Computed values

We ran DFT (r2SCAN) on CaZn2O3 (space group Cmc21, no. 36) and found that its average volume per atom is 13.3 A^3/atom.
We ran DFT (r2SCAN) on beta-Si3N4 (space group P63/m, no. 176) and found that its enthalpy of formation is -1.28 eV atom⁻¹. In the lab, it shows a formation enthalpy of -828 kJ/mol (powder, 298.15 K, fluorine combustion calorimetry).
We ran DD-RSH-CAM with spin-orbit coupling on Rb2TiTeO6 (space group R3) and found that its computed DD-RSH-CAM minimum direct gap minus fundamental gap is 0.00 eV.
When rock-salt ScAs (space group Fm-3m, no. 225) is calculated with DFT (PBEsol), the average volume per atom is 19.8 A^3/atom. In experiments on it, the volume is 20.39 Å³/atom (diffraction).
We ran DFT (r2SCAN) on ScTi (space group P-6m2, no. 187) and found that its largest site-resolved magnetic moment is 0.86 μB, its spontaneous magnetization is 0.00 T, its abs((N_↑ − N_↓)/(N_↑ + N_↓)) at EF is 0.00 % and its energy change from FM to the most stable non-FM ordering is -23 meV per magnetic atom.
When a (111)-oriented surface of Li8SrAl4 (space group I4/mmm, no. 139) is calculated with DFT (r2SCAN), the E_vac − EF is 3.08 eV.
We ran r2SCAN+rVV10 on ThZrSb (space group I4/mmm, no. 139) and found that its enthalpy of formation is -0.80 eV atom⁻¹.
When BiNiIO6 (space group P312) is calculated with r2SCAN+U, the largest site-resolved magnetic moment is 1.69 μB, the spontaneous magnetization is 0.00 T and the energy change from FM to the most stable non-FM ordering is -2 meV per magnetic atom.
We ran DFT (r2SCAN) on V4MoMn (space group P4/mmm) and found that its average volume per atom is 13.4 A^3/atom.
We ran r2SCAN+rVV10 on Ba3Mo2O9 (space group R-3c, no. 167) and found that its largest longitudinal-mode acousto-optic figure of merit is 4.84 10⁻¹⁵ s³/kg, its highest value of the Brillouin figure n⁷p²/(ρv) is 169.7 10⁻⁹ m² s/kg, its dn_avg/dP is 8.51 10⁻³ per GPa and its stress-optical constant C_max is 12.8 per TPa.
We ran DFT (r2SCAN) on rock-salt LuN and found that its enthalpy of formation is -2.07 eV atom⁻¹. As measured, it has a formation enthalpy of -72.2 kcal/mol (NaCl type).
When MgHgSe2 (space group Pmn21, no. 31) is calculated with DFT (r2SCAN), the enthalpy of formation is -0.85 eV atom⁻¹.